{"formula": "GeSi6", "sg": "Cm", "case": "As substituting for Ge (site 2 of 2), 1 in 6", "xc": "DFT-PBE", "remark": "doubtful: it relaxed to a cell whose proportions differ from the given one's by over 8%", "substitution energy [eV]": 0.57}
{"formula": "ordered PbTe0.25S0.25Se0.5 (1 1 0)", "sg": "P4mm", "case": "15.4 Å thin film", "xc": "DFT-PBE", "computed band gap [eV]": 0.38}
{"formula": "Al7P3As2Sb2", "sg": "R3m", "case": "neutral antimony vacancy (site 1 of 2), periodic cell with 56 atoms", "xc": "SCAN", "remark": "doubtful", "net spin moment of the cell [μB]": 1}
{"formula": "ordered In0.2Ga0.2Al0.6As", "sg": "Imm2", "xc": "PBEsol+D3(BJ)", "remark": "doubtful: it includes the strain energy of another functional's geometry", "energy of formation [eV/atom]": -0.31}
{"formula": "ordered Mo0.75W0.25Se2", "case": "two-dimensional (2D) nanosheet", "xc": "GFN1-xTB (tight binding)", "remark": "doubtful: the cell and its end members may not have kept one structure", "energy of mixing from MoSe2 and WSe2 as such sheets [meV/atom]": -0.456}
{"formula": "Fe3O4", "sg": "F-43m", "experiment": "a = 8.394 Å (diffraction)", "xc": "DFT-PBEsol", "lattice constant a [Å]": 8.320}
{"formula": "Pb3CdS4", "sg": "R-3m", "xc": "DFT-PBE", "hole mass (harmonic mean over directions) [m_e]": 0.329, "shear modulus (Hill average) [GPa]": 22.17, "Young's modulus (Hill average) [GPa]": 58.88, "elastic constant C11 [GPa]": 82.95, "elastic constant C12 [GPa]": 45.83}
{"formula": "InGa3As4", "sg": "Cm", "case": "(010) surface, 6.2 Å film", "xc": "DFT-PBE", "mean distance to the nearest neighbour [Å]": 2.496, "distance between the film's outermost nuclei [Å]": 4.753, "shortest distance between two atoms [Å]": 2.443}
{"formula": "ordered Hg0.5Zn0.5S (11-20)", "sg": "P3m1", "case": "5.9 Å thin film", "xc": "HSE06@PBE", "electron affinity [eV]": 3.85}
{"formula": "ordered HgSe0.5Te0.5 (11-20)", "sg": "R3m", "case": "9.1 Å thin film", "xc": "PET-MAD-S 1.6+D3(BJ) (machine-learned potential)", "surface energy [J/m2]": 0.28}
{"formula": "ordered Sc0.75In0.25N", "sg": "P4/mmm", "case": "germanium-for-indium substitution, 1 in every 4 substituted", "xc": "DFT-PBE", "lattice constant a [Å]": 3.201, "lattice constant c [Å]": 9.139, "mean distance from the doped site to its 6 nearest neighbours [Å]": 2.175, "change in volume per atom [%]": -1.587}
{"formula": "xenotime YPO4", "case": "neutral yttrium vacancy, periodic cell with 36 atoms", "xc": "DFT (LDA)", "net spin moment of the cell [μB]": 3, "largest spin moment on one atom [μB]": 0.427}
{"formula": "3R-MoS2", "sg": "R3m", "xc": "DFT-PBE", "computed band gap [eV]": 0.75}
{"formula": "ordered Si0.5Ge2.5N4", "sg": "I-4", "xc": "MACE-MPA-0 (machine-learned potential)", "elastic constant C44 [GPa]": 129.9, "Poisson's ratio (Hill average)": 0.282, "Vickers hardness (empirical estimate) [GPa]": 14.40}
{"formula": "Cu2O", "sg": "Pn-3m", "case": "(111) surface, 9.8 Å film", "experiment": "ionisation energy = 5.78 eV ((111) face, 90 K, 6 eV laser photoemission)", "xc": "PBE+D3", "ionization energy [eV]": 4.81}
{"formula": "ordered Sc0.5In0.25Ga0.125Al0.125N", "sg": "Cm", "xc": "r2SCAN+rVV10", "remark": "doubtful: it includes the strain energy of another functional's geometry", "energy of formation [eV/atom]": -1.32}
{"formula": "rutile-type ZrO2", "case": "neutral native oxygen interstitial, periodic cell with 24 atoms", "xc": "DFT-PBE", "largest shift of a host atom [Å]": 0.586}
{"formula": "ReCoP", "sg": "Pnma", "xc": "WC", "remark": "doubtful: it includes the strain energy of another functional's geometry", "energy of formation [eV/atom]": -0.41}
{"formula": "PbSe", "sg": "Cmcm", "case": "two-dimensional (2D) nanosheet, thickness of 3 layers", "experiment": "bulk PbSe (rocksalt, Fm-3m): smallest direct gap = 0.29 eV (300 K)", "xc": "HSE06@PBE", "computed smallest direct gap [eV]": 1.426}
{"formula": "InP", "case": "thin (110)-oriented layer, approximately 8 Å thick", "xc": "DFT-PBEsol", "ionization energy [eV]": 5.22}
{"formula": "BaLaCuBO5", "sg": "P4bm", "experiment": "volume = 12.96 Å³/atom (diffraction)", "xc": "SevenNet-l3i5 (machine-learned potential)", "volume [Å³/atom]": 13.4}
{"formula": "MnFe2Ni3", "sg": "P2/m", "xc": "MEAM (force field)", "bulk modulus [GPa]": 172}
{"formula": "Be9MgGa2", "sg": "P-62m", "xc": "DFT-PBEsol", "volume [Å³/atom]": 11.1}
{"formula": "α-Ga2O3", "sg": "R-3c", "case": "(0001) surface, 4.5 Å film", "xc": "r2SCAN+D3(BJ)", "remark": "doubtful: it includes the strain energy of another functional's geometry", "surface energy [J/m2]": 1.77}
{"formula": "tetragonal WO3 (1 0 0)", "sg": "P4/ncc", "case": "10.7 Å thin film", "xc": "DFT-PBE", "mean distance to the nearest neighbour [Å]": 1.801, "distance between the film's outermost nuclei [Å]": 10.69, "shortest distance between two atoms [Å]": 1.722}
{"formula": "delta-TiH2", "sg": "Fm-3m", "case": "(110) surface, 10.9 Å film", "xc": "DFT-PBE", "surface energy [J/m2]": 1.63}
{"formula": "Zr3MoC4", "sg": "C2/m", "xc": "DFT-PBEsol", "energy of formation [eV/atom]": -0.72}
{"formula": "matlockite-type PbFBr", "case": "two-dimensional (2D) nanosheet, thickness of 2 layers", "xc": "vdW-DF", "electron affinity [eV]": 4.59}
{"formula": "ScOs2", "sg": "P63/mmc", "xc": "DFT-PBEsol", "volume [Å³/atom]": 16.3}
{"formula": "pyrite-type SiP2", "sg": "Pa-3", "xc": "DFT-PBE", "density of states within about 0.4 eV of the Fermi level [states/eV per atom]": 0.132}
{"formula": "cassiterite (SnO2)", "case": "neutral native oxygen interstitial, periodic cell with 24 atoms", "xc": "DFT-PBE", "largest shift of a host atom [Å]": 0.726}
{"formula": "Pt3SSe5", "case": "neutral platinum vacancy (next to 2 S and 4 Se) in a sheet, vs. pure elements, 27 atoms/cell", "xc": "PET-MAD-S 1.6 (machine-learned potential)", "defect formation energy [eV]": 3.51}